With HSE06, we obtain for lithium barium bismuth oxide (LiBa<sub>4</sub>Bi<sub>3</sub>O<sub>12</sub>) (Im-3m, cubic) (ε_[111] = -2%, uniaxial) a lattice constant a of 8.456 Å, a density of 7.558 g/cm³, a mean distance to the nearest neighbour of 2.236 Å, a shortest distance from Ba to its first shell of neighbours of 2.936 Å, a longest distance from Ba to its first shell of neighbours of 3.026 Å and a mean transverse strain of 0.522 %. With PET-OMat-S+D3(BJ) (machine-learned potential), we obtain for Te2I (C2/m) a lowest optical phonon at the zone centre (negative if imaginary) of 30.89 cm⁻¹. With r²SCAN, we obtain for Al<sub>10</sub>In<sub>2</sub>AsP<sub>7</sub>Sb<sub>4</sub> (Cm, monoclinic) a mean electron effective mass of 0.25 electron masses. With r²SCAN, we obtain for dimolybdenum carbide (Mo<sub>2</sub>C) (Pnma, orthorhombic) a density of states within about 0.4 eV of the Fermi level of 0.502 states/eV per atom. With GGA-PBEsol, we obtain for Ga<sub>6</sub>InAs<sub>3</sub>Sb<sub>4</sub> (R3m, rhombohedral) a volume of 26.9 Å³ per atom. Calculations on CoI3 (C2/m) with LDA yield a bulk modulus of 27 GPa. With r²SCAN, we obtain for Ta4TiAl3 (Fmmm) (on the lattice of Zr4TiAl3) a density of states within about 0.2 eV of the Fermi level of 1.026 states/eV per atom. With MACE-MPA-0 (machine-learned potential), we obtain for tin mercury selenide (Sn<sub>5</sub>HgSe<sub>6</sub>) (C2/m, monoclinic) a formation energy of -0.39 eV per atom. With BEEF-vdW, we obtain for rhodium palladium nickel silicide (RhPdNi<sub>2</sub>Si<sub>2</sub>) (P4mm, tetragonal) a density of states within about 0.2 eV of the Fermi level of 0.349 states/eV per atom. Calculations on HfOs4Zn2Ge (P4/mmm) with vdW-DF2 yield a density of states within about 0.2 eV of the Fermi level of 0.939 states/eV per atom. With HSE06, we obtain for potassium tetratitanate (K<sub>2</sub>Ti<sub>4</sub>O<sub>9</sub>) (C2/m, monoclinic) (remark: doubtful) a hole mass (harmonic mean over directions) of 4.790 m_e. With PET-MAD-S 1.6 (machine-learned potential), we obtain for InAlPSb (P2221) a volume of 27.2 Å³ per atom. With SevenNet-l3i5 (machine-learned potential), we obtain for AgSr<sub>2</sub>O<sub>2</sub>I (R-3m, rhombohedral) a volume of 25.4 Å³ per atom. Calculations on Hf3ZrSi2Te2 (P3m1) with MACE-MPA-0 (machine-learned potential) yield a lowest optical phonon at the zone centre (negative if imaginary) of 70.94 cm⁻¹. Calculations on KNa4I5 (Immm) with AM05 yield a mean electron effective mass of 0.29 electron masses. With TPSS, we obtain for tin carbide (SnC) (R-3m, rhombohedral) a density of states within about 0.2 eV of the Fermi level of 0.137 states/eV per atom. With GGA-PBEsol, we obtain for the Pd-Ni compound Pd<sub>7</sub>Ni (Fm-3m, cubic) (↑↓↑↓ spin stacking of (111) planes) (remark: doubtful) a net magnetic moment of 0.00 μB per atom. With TM, we obtain for MgTl2HfTe4 (P4/nbm) a formation energy of -0.56 eV per atom. With r²SCAN, we obtain for the Ti-Co-Al compound TiCo<sub>5</sub>Al<sub>4</sub> (P4/mmm, tetragonal) (remark: doubtful) a net magnetic moment of 0.11 μB per atom. With HSE06, we obtain for KBaP (F-43m) (-1.2% biaxial strain in the (110) plane) a computed smallest direct gap of 2.001 eV, an energy relative to the unstrained cell of 1.645 meV/atom and a mean in-plane stress, positive in tension of -0.565 GPa. Calculations on Heusler SnCuNi<sub>2</sub> (under an applied pressure of 4 GPa) with HSE06 yield a volume of 12.7 Å³ per atom. Experiment gives SnCuNi2 (Fm-3m) at ambient pressure a volume of 13.05 Å³/atom (diffraction). Calculations on CV<sub>2</sub> (Pbcn, orthorhombic) with GGA-PBEsol (remark: doubtful: two programs disagree under PBEsol) yield a reflectance at 589 nm of 58.03 % and an extinction coefficient at 589 nm of 3.627. Calculations on Cu<sub>3</sub>PSSe<sub>3</sub> (Cm, monoclinic) with GGA-PBEsol yield a lattice constant a of 7.575 Å, a lattice constant b of 7.647 Å, a lattice constant c of 6.486 Å, a density of 5.302 g/cm³, a mean distance to the nearest neighbour of 2.230 Å and a β of the conventional cell of 125.1 °. Calculations on L12 Pt<sub>3</sub>Mn with LDA+SOC yield a net magnetic moment of 1.02 μB per atom. Measurements on it find a saturation moment per atom of 1.03 μB (Cu3Au type, 77 K). With v2-sregTM, we obtain for the Hf-Co-Pd compound Hf<sub>8</sub>CoPd<sub>3</sub> (P4/mmm, tetragonal) a net magnetic moment of 0.06 μB per atom. Calculations on the Pt-Cd-Ag compound PtCd<sub>2</sub>Ag<sub>2</sub> (Cm, monoclinic) with AM05 yield a density of states within about 0.2 eV of the Fermi level of 0.312 states/eV per atom. Calculations on Bi2WO6 (C2/m) with AK13 yield a mean electron effective mass of 2.74 electron masses. Calculations on baddeleyite-type hafnium oxide ((001) in-plane biaxial strain of -2.25%) with GW (G₀W₀@PBE) yield a computed band gap of 5.71 eV. As measured, unstrained HfO2 (monoclinic, P21/c) has a band gap of 6.0 eV (approximate). Calculations on CsBH<sub>2</sub>F<sub>2</sub> (Imm2, orthorhombic) with LDA yield a volume of 15.2 Å³ per atom. Calculations on ordered RbO<sub>2</sub>I<sub>0.25</sub>Cl<sub>0.75</sub> (Imm2, orthorhombic) (ε_[010] = -2%, uniaxial) with r²SCAN yield a volume of 20.3 Å³ per atom. With PET-OMat-S (machine-learned potential), we obtain for MnCoAl2 (P4/mmm) a formation energy of -0.41 eV per atom. With PBEsol+DMFT, we obtain for thallium lithium manganese hydride (Tl<sub>2</sub>LiMnH<sub>6</sub>) (P-3m1, trigonal) (under an applied pressure of 2 GPa) a computed band gap of 0.00 eV.